{"compound": "Zn2TiO4", "space_group": "Fd-3m", "method": "PET-MAD-S 1.6 (machine-learned potential)", "orientation-averaged phonon thermal conductivity at 300 K [W/m·K]": 8.639, "average lattice thermal conductivity of the isotopically pure crystal at 300 K [W/m·K]": 8.756}
{"compound": "orthorhombic AlB2N3", "space_group": "Imm2, no. 44", "method": "PET-OMAD-S (machine-learned potential)", "orientation-averaged phonon thermal conductivity at 300 K [W/m·K]": 134.1, "average lattice thermal conductivity of the isotopically pure crystal at 300 K [W/m·K]": 141.9}
{"compound": "B4As3P", "space_group": "P-43m", "method": "DFT-r2SCAN", "orientation-averaged phonon thermal conductivity at 300 K [W/m·K]": 389.9, "average lattice thermal conductivity of the isotopically pure crystal at 300 K [W/m·K]": 412.6}
{"compound": "orthorhombic GaAl2N3", "space_group": "Imm2, no. 44", "system": "+2% biaxial strain in the (001) plane", "method": "PET-MAD-S 1.6+D3(BJ) (machine-learned potential)", "orientation-averaged phonon thermal conductivity at 300 K [W/m·K]": 100.9, "average lattice thermal conductivity of the isotopically pure crystal at 300 K [W/m·K]": 105.8}
{"compound": "tetragonal TiGeO4", "space_group": "I-4m2, no. 119", "system": "+1% biaxial strain in the (001) plane", "method": "PET-OMAD-S (machine-learned potential)", "orientation-averaged phonon thermal conductivity at 300 K [W/m·K]": 16.60, "basal-plane (⊥ c) lattice thermal conductivity at T = 300 K [W/m·K]": 18.10, "c-axis component of the lattice thermal conductivity tensor at 300 K [W/m·K]": 13.61, "average lattice thermal conductivity of the isotopically pure crystal at 300 K [W/m·K]": 16.83}
{"compound": "monoclinic calcium peroxide", "space_group": "C2/c, no. 15", "method": "DFT-r2SCAN", "orientation-averaged phonon thermal conductivity at 300 K [W/m·K]": 11.04, "average lattice thermal conductivity of the isotopically pure crystal at 300 K [W/m·K]": 11.17}
{"compound": "wurtzite zinc sulfide", "space_group": "P63mc, no. 186", "method": "PET-OMat-S (machine-learned potential)", "orientation-averaged phonon thermal conductivity at 300 K [W/m·K]": 31.42, "basal-plane (⊥ c) lattice thermal conductivity at T = 300 K [W/m·K]": 31.07, "c-axis component of the lattice thermal conductivity tensor at 300 K [W/m·K]": 32.12, "average lattice thermal conductivity of the isotopically pure crystal at 300 K [W/m·K]": 34.54, "observed": "ZnS (F-43m): thermal conductivity = 27 W/(m K) (m-ZnS grade); ZnS (phase not stated): thermal conductivity = 27 W/(m K) (polycrystal, CVD, multispectral grade); ZnS (wurtzite, P63mc): thermal conductivity = 27 W/(m K) (in the basal plane)"}
{"compound": "wurtzite BP", "space_group": "P63mc", "method": "PET-OMAD-S+D3(BJ) (machine-learned potential)", "orientation-averaged phonon thermal conductivity at 300 K [W/m·K]": 483.9, "basal-plane (⊥ c) lattice thermal conductivity at T = 300 K [W/m·K]": 521.9, "c-axis component of the lattice thermal conductivity tensor at 300 K [W/m·K]": 407.8, "average lattice thermal conductivity of the isotopically pure crystal at 300 K [W/m·K]": 530.3, "observed": "BP (F-43m): thermal conductivity = 490 W/(m K) (295 K, time-domain thermoreflectance); BP (cubic, F-43m): thermal conductivity = 500 W/(m K) (298 K)"}
{"compound": "Zn2SiO4", "space_group": "I-42d", "method": "DFT-r2SCAN", "orientation-averaged phonon thermal conductivity at 300 K [W/m·K]": 10.49, "basal-plane (⊥ c) lattice thermal conductivity at T = 300 K [W/m·K]": 10.17, "c-axis component of the lattice thermal conductivity tensor at 300 K [W/m·K]": 11.14, "average lattice thermal conductivity of the isotopically pure crystal at 300 K [W/m·K]": 10.76}
{"compound": "2H delafossite copper aluminum oxide", "system": "-2% biaxial strain in the (11-20) plane", "method": "PET-OMat-S (machine-learned potential)", "orientation-averaged phonon thermal conductivity at 300 K [W/m·K]": 50.44, "basal-plane (⊥ c) lattice thermal conductivity at T = 300 K [W/m·K]": 48.33, "c-axis component of the lattice thermal conductivity tensor at 300 K [W/m·K]": 54.66, "average lattice thermal conductivity of the isotopically pure crystal at 300 K [W/m·K]": 51.06, "observed": "unstrained CuAlO2 (delafossite, R-3m): thermal conductivity = 3.5 W/(m K) (298 K), thermal conductivity = 3.5 W/(m K) (298 K, bulk material)"}
{"compound": "orthorhombic ordered Hg0.25Zn0.75Se", "space_group": "Amm2, no. 38", "method": "PET-OMAD-S (machine-learned potential)", "orientation-averaged phonon thermal conductivity at 300 K [W/m·K]": 2.528, "average lattice thermal conductivity of the isotopically pure crystal at 300 K [W/m·K]": 2.578}
{"compound": "AlB7N8", "space_group": "P3m1", "system": "-1% biaxial strain in the (0001) plane", "method": "PET-OMat-S (machine-learned potential)", "orientation-averaged phonon thermal conductivity at 300 K [W/m·K]": 263.4, "basal-plane (⊥ c) lattice thermal conductivity at T = 300 K [W/m·K]": 348.9, "c-axis component of the lattice thermal conductivity tensor at 300 K [W/m·K]": 92.40, "average lattice thermal conductivity of the isotopically pure crystal at 300 K [W/m·K]": 350.2}
{"compound": "orthorhombic HfGeSi2O8", "space_group": "Immm, no. 71", "method": "PET-OMat-S (machine-learned potential)", "orientation-averaged phonon thermal conductivity at 300 K [W/m·K]": 6.863, "average lattice thermal conductivity of the isotopically pure crystal at 300 K [W/m·K]": 6.918}
{"compound": "C", "space_group": "Fd-3m", "system": "+2.4% uniaxial strain along [111]", "method": "PET-OMat-S (machine-learned potential)", "orientation-averaged phonon thermal conductivity at 300 K [W/m·K]": 1973, "basal-plane (⊥ c) lattice thermal conductivity at T = 300 K [W/m·K]": 2010, "c-axis component of the lattice thermal conductivity tensor at 300 K [W/m·K]": 1897, "average lattice thermal conductivity of the isotopically pure crystal at 300 K [W/m·K]": 2779, "observed": "unstrained C (diamond, Fd-3m): thermal conductivity = 2000 W/(m K), thermal conductivity = 2000 W/(m K) (type I)"}
{"compound": "orthorhombic Na2AuAs", "space_group": "Cmcm, no. 63", "method": "PET-MAD-S 1.6 (machine-learned potential)", "orientation-averaged phonon thermal conductivity at 300 K [W/m·K]": 1.009, "average lattice thermal conductivity of the isotopically pure crystal at 300 K [W/m·K]": 1.009}
{"compound": "rock-salt aluminum nitride", "method": "DFT-PBEsol", "orientation-averaged phonon thermal conductivity at 300 K [W/m·K]": 75.75, "average lattice thermal conductivity of the isotopically pure crystal at 300 K [W/m·K]": 75.82, "observed": "AlN (P63mc): thermal conductivity = 180 W/(m K) (substrate ceramic)"}
{"compound": "trigonal Ga2AlN3", "space_group": "P3m1, no. 156", "system": "+1.5% uniaxial strain along [0001]", "method": "PET-MAD-S 1.6 (machine-learned potential)", "orientation-averaged phonon thermal conductivity at 300 K [W/m·K]": 127.0, "basal-plane (⊥ c) lattice thermal conductivity at T = 300 K [W/m·K]": 141.8, "c-axis component of the lattice thermal conductivity tensor at 300 K [W/m·K]": 97.34, "average lattice thermal conductivity of the isotopically pure crystal at 300 K [W/m·K]": 141.4}
{"compound": "rhombohedral ordered In0.2Al0.8N", "space_group": "R-3m, no. 166", "system": "at 4 GPa", "method": "PET-MAD-S 1.6+D3(BJ) (machine-learned potential)", "orientation-averaged phonon thermal conductivity at 300 K [W/m·K]": 17.56, "basal-plane (⊥ c) lattice thermal conductivity at T = 300 K [W/m·K]": 19.79, "c-axis component of the lattice thermal conductivity tensor at 300 K [W/m·K]": 13.09, "average lattice thermal conductivity of the isotopically pure crystal at 300 K [W/m·K]": 17.57}
{"compound": "B20 RuGe", "system": "+0.75% biaxial strain in the (111) plane", "method": "PET-OMat-S (machine-learned potential)", "orientation-averaged phonon thermal conductivity at 300 K [W/m·K]": 4.532, "basal-plane (⊥ c) lattice thermal conductivity at T = 300 K [W/m·K]": 4.517, "c-axis component of the lattice thermal conductivity tensor at 300 K [W/m·K]": 4.561, "average lattice thermal conductivity of the isotopically pure crystal at 300 K [W/m·K]": 4.619}
{"compound": "orthorhombic lithium metagermanate", "space_group": "Cmc21, no. 36", "method": "PET-MAD-S 1.6 (machine-learned potential)", "orientation-averaged phonon thermal conductivity at 300 K [W/m·K]": 12.86, "average lattice thermal conductivity of the isotopically pure crystal at 300 K [W/m·K]": 13.24}
{"compound": "zinc-blende CdS", "space_group": "F-43m", "system": "+1% biaxial strain in the (110) plane", "method": "PET-OMat-S (machine-learned potential)", "orientation-averaged phonon thermal conductivity at 300 K [W/m·K]": 17.17, "average lattice thermal conductivity of the isotopically pure crystal at 300 K [W/m·K]": 17.99, "observed": "unstrained CdS (P63mc): thermal conductivity = 0.2 W/(cm K) (300 K)"}
{"compound": "Mg5ZnO6", "space_group": "R32", "system": "-1% biaxial strain in the (0001) plane", "method": "PET-OMat-S (machine-learned potential)", "orientation-averaged phonon thermal conductivity at 300 K [W/m·K]": 19.58, "basal-plane (⊥ c) lattice thermal conductivity at T = 300 K [W/m·K]": 14.57, "c-axis component of the lattice thermal conductivity tensor at 300 K [W/m·K]": 29.59, "average lattice thermal conductivity of the isotopically pure crystal at 300 K [W/m·K]": 20.18}
{"compound": "tetragonal Ga2AlAs3", "space_group": "I-4m2, no. 119", "system": "+2% biaxial strain in the (001) plane", "method": "PET-OMAD-S (machine-learned potential)", "orientation-averaged phonon thermal conductivity at 300 K [W/m·K]": 24.57, "basal-plane (⊥ c) lattice thermal conductivity at T = 300 K [W/m·K]": 27.17, "average lattice thermal conductivity of the isotopically pure crystal at 300 K [W/m·K]": 24.89}
{"compound": "trigonal In2GaN3", "space_group": "P-3m1, no. 164", "system": "-1.5% uniaxial strain along [0001]", "method": "PET-OMat-S+D3(BJ) (machine-learned potential)", "orientation-averaged phonon thermal conductivity at 300 K [W/m·K]": 4.763, "basal-plane (⊥ c) lattice thermal conductivity at T = 300 K [W/m·K]": 4.461, "c-axis component of the lattice thermal conductivity tensor at 300 K [W/m·K]": 5.367, "average lattice thermal conductivity of the isotopically pure crystal at 300 K [W/m·K]": 4.769}